First-principles data

1. tetragonal USb2 (P4/nmm): r2SCAN+rVV10 average volume per atom 27.4 Å3/atom [experiment: volume = 26.59 Å³/atom (diffraction)]
2. monoclinic LiBi2AuSe4 (C2/c): r2SCAN+rVV10 average volume per atom 25.4 Å3/atom
3. monoclinic Tl2Hg3Te4 (C2/c): r2SCAN average volume per atom 34.0 Å3/atom [experiment: volume = 31.42 Å³/atom (293 K, diffraction)]
4. NiFeO(PO4) (C2/c), transition: Néel: r2SCAN linear response, Monte Carlo antiferromagnetic ordering temperature T_N from linear-response exchange parameters 308 K
5. monoclinic ThPSe (P2_1/c): r2SCAN+rVV10 average volume per atom 23.7 Å3/atom
6. tetragonal Th3HfO8 (I-42m): r2SCAN ΔH_f -4.03 eV per atom
7. monoclinic NaPdF4 (P2_1/c): PBE average volume per atom 14.4 Å3/atom
8. monoclinic WCl2F3 (Cm): r2SCAN+U+rVV10 average volume per atom 20.1 Å3/atom
9. triclinic Li5CuO4 (P-1), no spin: r2SCAN ΔH_f -1.71 eV per atom
10. monoclinic FeAsO4 (P21/c): r2SCAN+U average volume per atom 12.5 Å3/atom [experiment: volume = 12.36 Å³/atom (diffraction)]
11. trigonal V2WO6 (P-31m): r2SCAN maximum local magnetic moment 1.39 μB, magnetization 0.51 T, absolute value of the spin polarization at E_F 100 %, magnetic energy difference ΔE = E_other − E_FM (lowest-energy other order) 6 meV per magnetic atom [experiment: V2WO6 (P42/mnm): ordered moment = 0.9 μB (for V, neutron powder diffraction)]
12. trigonal Mg2GeTeBr4 (P3m1): r2SCAN+rVV10 crystallographic density D_x 4.20 g/cc, energy above the lowest-energy combination of other phases 32 meV/atom, cohesion energy 3.28 eV per atom
13. rhombohedral K3MoReO8 (R3m): HSE06 computed band gap E_g 4.59 eV
14. hexagonal CaZnSn (P6_3mc): r2SCAN+rVV10 ΔH_f -0.61 eV per atom
15. tetragonal La2Fe2O3S2 (I4/mmm): r2SCAN crystallographic density D_x 5.70 g/cc, energy above the lowest-energy combination of other phases 35 meV/atom, cohesion energy 5.85 eV per atom
16. rhombohedral BaSrPI (R-3m): r2SCAN magnetization M 0.00 Bohr magnetons per atom
17. D022 TaNi3 (I4/mmm): r2SCAN magnetization M 0.00 Bohr magnetons per atom
18. tetragonal CsAlF4 (I4_1/a): DD-r2SCANH with spin-orbit coupling lowest direct band-to-band transition energy minus band gap in DD-r2SCANH 0.03 eV
19. rhombohedral Nd3Pd3Bi4 (R3): r2SCAN ΔH_f -0.91 eV per atom
20. orthorhombic RbPdCrF6 (Imma): r2SCAN+U average volume per atom 15.8 Å3/atom
21. tetragonal SrMoN2 (P4/nmm): r2SCAN average volume per atom 15.1 Å3/atom
22. orthorhombic Eu3Br5Cl (Imm2): r2SCAN+rVV10 crystallographic density D_x 5.22 g/cc, energy above the lowest-energy combination of other phases 49 meV/atom, cohesion energy 4.15 eV per atom
23. monoclinic MnSnO3(OH) (Cc), transition: Néel: r2SCAN+rVV10 fit to orders paramagnetic Curie temperature θ_p by total-energy mapping of magnetic orders -50 K, spin-wave bandwidth from exchange constants fitted to magnetic orderings 8 meV, spin-wave velocity (total-energy mapping) 2.8 km s⁻¹
24. TaPt3 (P63/mmc): PBE bulk modulus B 262 GPa